Simulation summary

Task: estimate the DFT (LDA) result for NiAs-type NbS (remark: without LO-TO splitting).
Answer: highest phonon wavenumber at q = 0 (without LO–TO splitting) 404 1/cm

Task: estimate the r2SCAN+D3(BJ) result for Na2SiTeO6 (space group R3) (remark: without LO-TO splitting).
Answer: highest phonon wavenumber at q = 0 (without LO–TO splitting) 753 1/cm

Task: estimate the DFT-PBEsol result for hexagonal SrAl₂P₂ (space group P6₃/mmc) (remark: without LO-TO splitting).
Answer: highest phonon wavenumber at q = 0 (without LO–TO splitting) 432 1/cm

Task: estimate the DFT-HSE06 result for ZrCoNiSi2 (space group I-4m2) (+2% uniaxial strain along [001]) (remark: without LO-TO splitting).
Answer: highest phonon wavenumber at q = 0 (without LO–TO splitting) 470 1/cm

Q: What does HSE06+D3 give for TeS2 (space group R-3m) (remark: without LO-TO splitting)?
A: The highest phonon wavenumber at q = 0 (without LO–TO splitting) is 309 1/cm.

Q: What does DFT-PBEsol give for tetragonal MoZn₂Al (space group P4/mmm) (+3% shear deformation between [100] and [001]) (remark: without LO-TO splitting)?
A: The highest phonon wavenumber at q = 0 (without LO–TO splitting) is 341 1/cm.

Q: What does DFT-HSE06 give for ZnAc2O4 (space group I4/mmm) (remark: without LO-TO splitting)?
A: The highest phonon wavenumber at q = 0 (without LO–TO splitting) is 612 1/cm.

Task: estimate the PET-MAD-S 1.6 (machine-learned potential) result for Mo2WB2 (space group P4/mbm) (remark: without LO-TO splitting).
Answer: highest phonon wavenumber at q = 0 (without LO–TO splitting) 545 1/cm

Task: estimate the DFT-PBEsol result for trigonal Li₃GdAs₂ (space group P-3m1) (remark: without LO-TO splitting).
Answer: highest phonon wavenumber at q = 0 (without LO–TO splitting) 448 1/cm

Task: estimate the DFT-HSE06 result for CaZn4 (space group I4/mmm) (remark: without LO-TO splitting).
Answer: highest phonon wavenumber at q = 0 (without LO–TO splitting) 186 1/cm

Task: estimate the DFT-HSE06 result for CsLiMgS2 (space group C2/m) (remark: without LO-TO splitting).
Answer: highest phonon wavenumber at q = 0 (without LO–TO splitting) 414 1/cm

Q: What does PET-OMAD-S (machine-learned potential) give for monoclinic BaAs₃ (space group C2/m) ((001)-plane biaxial strain: -0.8%) (remark: without LO-TO splitting)?
A: The highest phonon wavenumber at q = 0 (without LO–TO splitting) is 243 1/cm.

Task: estimate the DFT-r2SCAN result for tetragonal BiSeO (space group I4/mmm) (-1% [001] uniaxial strain) (remark: without LO-TO splitting).
Answer: highest phonon wavenumber at q = 0 (without LO–TO splitting) 400 1/cm

Q: What does DFT-r2SCAN give for orthorhombic Ag₄Al (space group Immm) (at 10 gigapascals) (remark: without LO-TO splitting)?
A: The highest phonon wavenumber at q = 0 (without LO–TO splitting) is 254 1/cm.

Q: What does DFT-PBEsol give for tetragonal RbNa₂BN₂ (space group I4/mmm) (remark: without LO-TO splitting)?
A: The highest phonon wavenumber at q = 0 (without LO–TO splitting) is 1655 1/cm.

Task: estimate the DFT (LDA) result for orthorhombic CuSe (space group Pmmn) (remark: without LO-TO splitting).
Answer: highest phonon wavenumber at q = 0 (without LO–TO splitting) 258 1/cm
Experimentally, CuSe (hexagonal CuSe, P63/mmc) has a highest zone-centre phonon of 262 cm⁻¹ (powder, micro-Raman spectroscopy).

Q: What does HSE06+D3 give for monoclinic CuAlTe₂ (space group Pm) (at 1.5 gigapascals) (remark: doubtful; without LO-TO splitting)?
A: The highest phonon wavenumber at q = 0 (without LO–TO splitting) is 362 1/cm.

Task: estimate the MACE-MPA-0 (machine-learned potential) result for ScTiP2 (space group R-3m) (at 15 GPa) (remark: without LO-TO splitting).
Answer: highest phonon wavenumber at q = 0 (without LO–TO splitting) 406 1/cm

Task: estimate the Tersoff (force field) result for hexagonal-diamond Ge (space group P6₃/mmc) (-1% [1-100] uniaxial strain) (remark: without LO-TO splitting).
Answer: highest phonon wavenumber at q = 0 (without LO–TO splitting) 336 1/cm
In the lab, unstrained Ge (4-layer polytype, P63/mmc) shows a highest zone-centre phonon of 299 cm⁻¹ (powder, Raman).

Q: What does rVV10 give for trigonal VWSe₃Te (space group P3m1) (remark: without LO-TO splitting)?
A: The highest phonon wavenumber at q = 0 (without LO–TO splitting) is 319 1/cm.

Task: estimate the DFT-HSE06 result for RbPCl6 (space group C2/m) (remark: without LO-TO splitting).
Answer: highest phonon wavenumber at q = 0 (without LO–TO splitting) 467 1/cm

Q: What does DFT-r2SCAN give for ScNiAs (space group F-43m) (on the lattice of ScPdAs) (remark: without LO-TO splitting)?
A: The highest phonon wavenumber at q = 0 (without LO–TO splitting) is 199 1/cm.

Q: What does PET-MAD-S 1.6 (machine-learned potential) give for trigonal Zn₂Hg₂SeTe₃ (space group P3m1) ((10-10)-plane biaxial strain: -0.8%) (remark: without LO-TO splitting)?
A: The highest phonon wavenumber at q = 0 (without LO–TO splitting) is 192 1/cm.

Q: What does PET-MAD-S 1.6 (machine-learned potential) give for rhombohedral CsNa₂P (space group R-3m) (remark: without LO-TO splitting)?
A: The highest phonon wavenumber at q = 0 (without LO–TO splitting) is 237 1/cm.